Simulation summary

As measured, unstrained ZrGeTe (P4/nmm) has a = 3.83, c = 8.6 Å (diffraction). As measured, unstrained ZrGeTe (tetragonal, P4/nmm) has a density of 7.51 g/cm³ (directly measured, not X-ray). Within PBE+D3(BJ), ZrGeTe (P4/nmm, No. 129) (-2.4% uniaxial strain along [001]) is found to have a cell parameter a of 3.870 Å, a c-axis lattice parameter of 8.289 Å, a theoretical density of 7.798 g/cm^3, a ⟨d_NN⟩ of 2.839 Å, a shortest bond length from Te to its first coordination sphere of 2.939 Å and a maximum first-shell Te–neighbour separation r_max of 3.378 Å. Ti₂NbTa₂C₅ (Imm2, No. 44) was studied in PET-OMAD-S (machine-learned potential), where its ΔH_f equals -0.82 eV/atom. Within r²SCANh, Sr3SiSe (P3m1) (at 2 GPa) is found to have a calculated direct band gap of 1.259 eV. Ag4MgGe (P-6m2) was studied in SevenNet-l3i5 (machine-learned potential), where its mean atomic volume equals 18.4 Å³/atom.